[LDA] H3OI [#160] (remark: doubtful: it relaxed to a cell whose proportions differ from the given one's by over 8%; without LO-TO splitting): highest zone-center phonon frequency = 2852 cm-1
[PBEsol] KTaO3 [R-3] (remark: without LO-TO splitting): highest zone-center phonon frequency = 776 cm-1; vs experimental value: KTaO3 (phase not stated): highest zone-centre phonon 829 cm⁻¹ (2 K, LO4 mode, normalized to zero stress, stress-induced Raman)
[PBEsol] CdZn3S3Te [P3m1], -1.5% uniaxial strain along [1-100] (remark: without LO-TO splitting): highest zone-center phonon frequency = 331 cm-1
[r²SCAN] Mg3PBr3 [#6], cell parameters taken from Mg3PCl3 (remark: without LO-TO splitting): highest zone-center phonon frequency = 465 cm-1
[PBEsol] scandium indium nitride (ScIn2N3) [#164], -0.75% equibiaxial strain in (0001) (remark: without LO-TO splitting): highest zone-center phonon frequency = 595 cm-1
[PBEsol] NaClF2 [#194] (remark: without LO-TO splitting): highest zone-center phonon frequency = 607 cm-1
[rVV10] lithium mercury bromide (LiHgBr3) [#12], -1% equibiaxial strain in (001) (remark: without LO-TO splitting): highest zone-center phonon frequency = 273 cm-1
[MACE-MPA-0 (machine-learned potential)] strontium nickel silicide (SrNiSi2) [#166] (remark: without LO-TO splitting): highest zone-center phonon frequency = 320 cm-1
[r2SCAN+D3(BJ)] Sn3S5Se [#8] (remark: without LO-TO splitting): highest zone-center phonon frequency = 336 cm-1
[PBEsol] InGa2BSb3P [#8], -1% equibiaxial strain in (010) (remark: without LO-TO splitting): highest zone-center phonon frequency = 592 cm-1
[MACE-MPA-0 (machine-learned potential)] titanium vanadium germanide (TiVGe) [#139], +1% strain applied along the [100] axis (remark: without LO-TO splitting): highest zone-center phonon frequency = 272 cm-1
[rVV10] Sb4Se2S [R-3m], at 1.5 GPa (remark: without LO-TO splitting): highest zone-center phonon frequency = 206 cm-1
[HSE12s] intermetallic ZrPdAgSn [#216] (remark: without LO-TO splitting): highest zone-center phonon frequency = 161 cm-1
[PBEsol] intermetallic ScZrCdZn [#99] (remark: without LO-TO splitting): highest zone-center phonon frequency = 203 cm-1
[SevenNet-l3i5 (machine-learned potential)] InGa3PSb2As [#25], -3% strain applied along the [001] axis (remark: without LO-TO splitting): highest zone-center phonon frequency = 319 cm-1
[PBEsol] AgBO2 (silver metaborate) [#122] (remark: without LO-TO splitting): highest zone-center phonon frequency = 948 cm-1
[PET-OMAD-S (machine-learned potential)] sodium iridium sulfide (NaIrS2) [#166] (remark: without LO-TO splitting): highest zone-center phonon frequency = 342 cm-1
[r²SCAN] nickel palladium silver oxide (NiPdAg2O4) [#10], +2% equibiaxial strain in (001), other strain components zero (remark: without LO-TO splitting): highest zone-center phonon frequency = 608 cm-1
[PBEsol] yttrium hafnium platinum silicide (YHfPt4Si2) [#187] (remark: without LO-TO splitting): highest zone-center phonon frequency = 302 cm-1
[MACE-MPA-0+D3(BJ) (machine-learned potential)] orthorhombic diantimony triselenide (remark: without LO-TO splitting): highest zone-center phonon frequency = 203 cm-1; vs experimental value: highest zone-centre phonon 213.3 cm⁻¹ (orthorhombic Pbnm, single crystal, Raman spectroscopy)
[PBEsol] magnesium yttrium oxide (MgY2O4) [#63] (remark: without LO-TO splitting): highest zone-center phonon frequency = 578 cm-1
[r²SCAN] Fr2KH3 [I4/mmm] (remark: without LO-TO splitting): highest zone-center phonon frequency = 684 cm-1
[r²SCAN] Rb2TeO4 (rubidium tellurate) [#139] (remark: without LO-TO splitting): highest zone-center phonon frequency = 737 cm-1
[PBEsol] ZnSiN2 (zinc silicon nitride) [#160] (remark: without LO-TO splitting): highest zone-center phonon frequency = 999 cm-1
[SG4] intermetallic LaPd4Al3 [#166] (remark: without LO-TO splitting): highest zone-center phonon frequency = 342 cm-1
[PBEsol] FeRu3Al4 [P4/mmm], on the lattice of FeNi3Al4 (remark: without LO-TO splitting): highest zone-center phonon frequency = 396 cm-1
[PET-OMat-S (machine-learned potential)] AlGaN2 [R-3m] (remark: without LO-TO splitting): highest zone-center phonon frequency = 660 cm-1
[r²SCAN] In3AlN3Sb [#8] (remark: without LO-TO splitting): highest zone-center phonon frequency = 630 cm-1
[PBEsol] Y2CoZnC [P4/mmm] (remark: without LO-TO splitting): highest zone-center phonon frequency = 799 cm-1
[r2SCAN+D3(BJ)] 3R-zinc thioindate, +1% equibiaxial strain in (0001) (remark: without LO-TO splitting): highest zone-center phonon frequency = 370 cm-1
[r²SCAN] intermetallic VCrIr3Mn3 [#187], -2% strain applied along the [11-20] axis (remark: without LO-TO splitting): highest zone-center phonon frequency = 285 cm-1
[PET-MAD-S 1.6+D3(BJ) (machine-learned potential)] aluminum rhodium fluoride (AlRhF6) [#148] (remark: without LO-TO splitting): highest zone-center phonon frequency = 648 cm-1